Calculated properties

| Compound | Symmetry | System | Functional | Remark | Cell volume per atom [Å³ per atom] | expt. |
|---|---|---|---|---|---|---|
| WSnSi | Cm | - | r2SCAN | - | 16.5 | - |
| Li2SO | P6_3mc | - | LDA | - | 11.4 | - |
| silicon carbide | P-6m2 | - | PET-OMat-S (machine-learned potential) | - | 9.1 | SiC (24-layer polytype, R3m): volume 10.37 Å³/atom (diffraction) |
| AlBN2 | P3m1 | - | LDA | - | 8.0 | - |
| ordered Sc0.5Al0.5N | C2/m | +0.8% (010) biaxial strain | MACE-MPA-0+D3(BJ) (machine-learned potential) | - | 10.0 | - |
| SrCaTi2O6 | I-42m | - | rigid-ion Morse (force field) | - | 11.7 | - |
| CsTiICl2 | P4/mmm | [100] axis strained uniaxially by -0.75% | PBEsol | - | 29.2 | - |
| KNi2Se2 | I4/mmm | +0.8% (001) biaxial strain | PET-OMat-S (machine-learned potential) | - | 20.5 | unstrained KNi2Se2 (I4/mmm): volume 20.49 Å³/atom (300 K, diffraction) |
| Al2NP | P3m1 | +1% (0001) biaxial strain | RPBE+D3 | - | 15.4 | - |
| InGaPSb | P3m1 | +2% (0001) biaxial strain | PBE | - | 29.2 | - |
| TaW2Ti | Pmmm | - | PBE | - | 16.6 | - |
| tetracalcium trialuminate | I-43m | -2% (001) biaxial strain | PBE | - | 14.9 | unstrained Ca4Al6O13 (I-43m): volume 15.12 Å³/atom (diffraction) |
| TiPdSi2 | P2_1/m | - | PET-OMAD-S (machine-learned potential) | doubtful: it relaxed to a cell whose proportions differ from the given one's by over 8% | 14.6 | - |
| In4SbBi3 | Pmma | Pmma-ordered, unlike-pair fraction 50% | PBE+D3(BJ) | - | 29.4 | - |
| cubic boron phosphide | - | - | PBEsol | - | 11.5 | volume 11.68 Å³/atom (diffraction) |
| tetragonal silver iodide | P4/nmm | +1.5% (001) biaxial strain | GFN1-xTB (tight binding) | doubtful: it relaxed to a cell whose proportions differ from the given one's by over 8% | 31.7 | unstrained AgI (P6mm): volume 34.45 Å³/atom (diffraction) |